DFT results

compound; symmetry; system; theory; result; measured
tetragonal TiMo5Al2; P-4m2, tetragonal; -; HSE06; lowest Γ-point phonon frequency excluding acoustic modes (imaginary reported as negative) 152.3 cm^-1; -
orthorhombic RhCu2Al4; Cmmm, orthorhombic; +2% biaxial strain in the (001) plane, other dimensions held; optB86b-vdW; electronic DOS in a window of about ±0.2 eV centered on the Fermi energy 0.248 states/eV per atom; -
Ca2GdIr; Cmcm; -; rVV10+U; calculated band gap 0.00 eV; -
TaNb2WSe8; P-6m2; -; GFN1-xTB (tight binding); atomic volume 18.2 Å³ per atom; -
triclinic CuCoBr2I2; P1, triclinic; -; r2SCAN; bulk modulus B_0 9 GPa; -
Na2IrF6; P-31m; at 5 GPa; r2SCAN; atomic volume 12.2 Å³ per atom; -
triclinic C3H6Cl6Si3; P-1, triclinic; at 1 GPa; r2SCAN+D3(BJ)-ATM; atomic volume 15.5 Å³ per atom; C3H6Cl6Si3 (P-1) at ambient pressure: volume 17.37 Å³/atom (293 K, diffraction)
tetragonal Ba2NiP2; I4/mmm, tetragonal; at 3 GPa; PBEsol; magnetic moment 0.11 μB/atom; -
rhombohedral IrCu6; R-3m, rhombohedral; -1% uniaxial strain along [0001]; r2SCAN; atomic volume 12.0 Å³ per atom; -
La4NiPdN4; Cmmm; -; PBEsol; atomic volume 17.0 Å³ per atom; -
tetragonal Ba2YAuO6; P4/mmm, tetragonal; P4/mmm order with 67% unlike pairs; PBEsol; ΔE relative to the Fm-3m configuration 85.68 meV/atom; -
Cr3GaC2; P63/mmc; -; r2SCAN; atomic volume 10.8 Å³ per atom; -